1. stannite ZnCu₂GeSe₄: DFT (r2SCAN) total magnetic moment per atom 0.0 μ_B/atom
2. Co₂MgCl₆ (space group Pnnm, No. 58): r2SCAN+U+rVV10 total magnetic moment per atom 0.0 μ_B/atom
3. NaNi3GaO5 (space group P2/m): DFT (r2SCAN) total magnetic moment per atom 0.0 μ_B/atom
4. TiScRbO₄ (space group P2₁/m, No. 11): r2SCAN+rVV10 modulus of elasticity in shear 39.3 GPa, Young's modulus E 102 GPa
5. Sb₂O₆S (space group C2, No. 5): DFT (PBE) atomic volume 18 Å³ per atom
6. Mn₄Ni₃F₁₄ (space group C2/m, No. 12): r2SCAN+U total magnetic moment per atom 0.7 μ_B/atom
7. SrAg₃Cs₄F₁₂ (space group Im3̄, No. 204): DFT (PBE) heat of formation -2.2 eV per atom
8. Cu₄NiZr (space group F4̄3m, No. 216): DFT (r2SCAN) modulus of elasticity in shear 64.5 GPa, Young's modulus E 171 GPa
9. AlLiSe₂ (space group Cmmm, No. 65): DFT (r2SCAN) calculated density 3.25 g/cm3, decomposition energy ΔEd (compound minus competing phases) 34 meV/atom, cohesive energy (E_coh) 3.79 eV per atom
10. Ag₄NaS₂I (space group Cm, No. 8): hybrid DFT (HSE06) computed smallest direct band-gap energy Eg,dir 1.77 eV
11. BPO₄ (space group C222₁, No. 20): DFT (r2SCAN) calculated density 2.86 g/cm3, cohesive energy (E_coh) 5.95 eV per atom; vs measured: BPO4 (tetragonal, I-4): density 2.807 g/cm³ (X-ray density, hydrothermally grown)
12. FeMn₃Nb₂ (space group C2, No. 5): DFT (r2SCAN) total magnetic moment per atom 0.0 μ_B/atom
13. Ga2Al2Te3Se (space group P3m1): r2SCAN+rVV10 heat of formation -0.5 eV per atom
14. BaZnPH (space group P4/nmm): DD-r2SCANH with spin-orbit coupling Eg^dir − Eg (DD-r2SCANH) 0.01 eV
15. AlRbSiO₄ (space group P6₃, No. 173): hybrid DFT (HSE06) computed smallest direct band-gap energy Eg,dir 6.43 eV
16. SbF₃ (space group R3̄, No. 148): the learned potential PET-MAD, at its own relaxed structure and not DFT's MLIP-relaxed volume 17.27 Å³ per atom, formation energy ΔEf with structures relaxed and evaluated by a machine-learned interatomic potential -2.438 eV per atom, machine-learned force field energy above the hull of competing phases at MLFF-optimised geometries 31 meV/atom; vs measured: SbF3 (Ama2): volume 16.76 Å³/atom (diffraction); SbF3 (orthorhombic, Ama2): formation enthalpy -915.5 kJ/mol, or -2.372 eV/atom (298 K)
17. PbCoTe₂O₆ (space group P2₁/c, No. 14): r2SCAN+U maximum local magnetic moment 2.59 μ_B, magnetisation μ0M 0.00 T, FM stabilisation energy against the most favourable competing order -12 meV per magnetic atom
18. Cs3CoS3 (space group C2/m): DFT (r2SCAN) calculated density 3.78 g/cm3, decomposition energy ΔEd (compound minus competing phases) 7 meV/atom, cohesive energy (E_coh) 3.30 eV per atom
19. Ruddlesden–Popper Ti₃La₂Ag₂O₁₀: DFT (PBE) calculated density 6.08 g/cm3, decomposition energy ΔEd (compound minus competing phases) 69 meV/atom, cohesive energy (E_coh) 6.21 eV per atom
20. Si3N4 (space group P-43m): DFT (r2SCAN) calculated density 3.38 g/cm3, decomposition energy ΔEd (compound minus competing phases) 257 meV/atom, cohesive energy (E_coh) 5.76 eV per atom; vs measured: Si3N4 (hexagonal): cohesive energy 5.93 eV per atom (atomization energy from thermochemical data at 298 K); Si3N4 (phase not stated): density 3.2 g/cm³ (fiber)
21. CsMnCrF6 (space group Imma): r2SCAN+U largest altermagnetic splitting between spin-up and spin-down bands 0.11 eV, average altermagnetic (AM) splitting of opposite-spin bands 0.027 eV, stabilization energy of the best altermagnetic state over the best non-altermagnetic state 0.0 meV per magnetic atom
22. Ni6BeP2 (space group P-62m): DFT (r2SCAN) heat of formation -0.5 eV per atom
23. Li4ZnBeO4 (space group C2): DFT (r2SCAN) computed smallest direct band-gap energy Eg,dir 4.12 eV
24. TlMn2Cl6 (space group Pc): DFT (r2SCAN) total magnetic moment per atom 1.0 μ_B/atom
25. MnAgCl₃ (space group R3c, No. 161): DFT (r2SCAN) largest altermagnetic splitting between spin-up and spin-down bands 0.10 eV, stabilization energy of the best altermagnetic state over the best non-altermagnetic state 13.7 meV per magnetic atom
26. OsLi₂F₆ (space group P4₂/mnm, No. 136): DFT (r2SCAN) calculated density 5.39 g/cm3, decomposition energy ΔEd (compound minus competing phases) 29 meV/atom, cohesive energy (E_coh) 4.34 eV per atom
27. InPaF8 (space group P-4): DD-r2SCANH with spin-orbit coupling Eg^dir − Eg (DD-r2SCANH) 0.06 eV
28. Mn₂TaK₃P₄ (space group Cm, No. 8): r2SCAN+rVV10 atomic volume 25 Å³ per atom
29. MnO2 (space group Fd-3m): DFT (r2SCAN) calculated density 4.49 g/cm3, decomposition energy ΔEd (compound minus competing phases) 84 meV/atom, cohesive energy (E_coh) 4.89 eV per atom; vs measured: MnO2 (phase not stated): cohesive energy 4.5 eV per atom; MnO2 (pyrolusite, P42/mnm): density 5 g/cm³ (specific gravity)
30. AuCaI (space group P4/nmm, No. 129): vdW-DF-cx heat of formation -1.0 eV per atom
31. Pb₅Hg₂Rh₃Cs₂ (space group P6/mmm, No. 191): DFT (r2SCAN) calculated density 8.76 g/cm3, decomposition energy ΔEd (compound minus competing phases) 18 meV/atom, cohesive energy (E_coh) 2.94 eV per atom, density of states at the Fermi level 0.47 per eV per atom
32. Tl2PbCdTe4 (space group I222): hybrid DFT (HSE06) computed smallest direct band-gap energy Eg,dir 0.49 eV